Computed values

| crystal | space group | case | method | remark | result | measured |
|---|---|---|---|---|---|---|
| hexagonal cadmium telluride | - | - | r2SCAN | - | elastic constant C$_{33}$ 69.02 GPa; elastic constant C$_{44}$ 11.43 GPa; VRH Poisson's ratio 0.347; polycrystalline P-wave velocity 3.219 km/s; v$_{t}$ (polycrystal) 1.556 km/s; Θ$_{D}$ (elastic) 158.7 K | CdTe (F-43m): Debye temperature 160 K (calorimetric, limit T to 0 K); CdTe (zincblende, F-43m): Poisson's ratio 0.41, longitudinal speed of sound 3.4 km/s (300 K), transverse speed of sound 1.7 km/s (300 K) |
| CdAlGaS$_{4}$ | I$\bar{4}$ | - | mBJ | - | CBM effective mass 0.32 mₑ | - |
| PbRuO$_{3}$Se | Amm2 | - | PBEsol | - | volume per atom 15.6 Å^3/atom | - |
| Sn$_{2}$WMoS$_{8}$ | Pmm2 | - | optB88-vdW | - | electronic DOS in a window of about ±0.4 eV centered on the Fermi energy 0.330 states/eV per atom | - |
| Li3Co2NbO6 | C2/m | - | MACE-MPA-0 (machine-learned potential) | - | volume per atom 10.0 Å^3/atom | - |
| Li$_{2}$TaNbN$_{4}$ | C2/m | - | HSE06@PBE | - | calculated minimum vertical band gap 2.154 eV | - |
| WMo$_{3}$S$_{8}$ | Pmm2 | - | HSE06@PBE | - | calculated electronic band gap 1.26 eV | - |
| YbO | Fm-3m | - | HSE06 | - | calculated electronic band gap 0.51 eV | YbO (Fm-3m): band gap 0.25 eV (film, optical absorption) |
| MnFeCoNi | P2/m | (001)-plane biaxial strain: -2.25% | PBE | - | electronic DOS in a window of about ±0.2 eV centered on the Fermi energy 1.515 states/eV per atom; ⟨v$_{F}$⟩ 2.250 10⁵ m/s; spin polarisation near the Fermi level 8.65 %; max. atomic spin moment m$_{s}$ 1.924 Bohr magnetons; mean in-plane normal stress in the tension-positive convention -8.608 GPa | - |
| Si$_{3}$GeSn$_{2}$ | Imm2 | (001)-plane biaxial strain: +1% | LAK | doubtful: the gap is so narrow that the bands may be crossed or inverted | calculated electronic band gap 0.10 eV | - |
| Co$_{2}$RuO$_{4}$ | Imma | - | PBE | - | E$_{f}$ -0.86 eV per atom | - |
| Sr$_{2}$SnPbO$_{6}$ | P4/mmm | - | SevenNet-0 (machine-learned potential) | - | softest optical mode frequency at q = 0 (negative if unstable) -85.38 1/cm | - |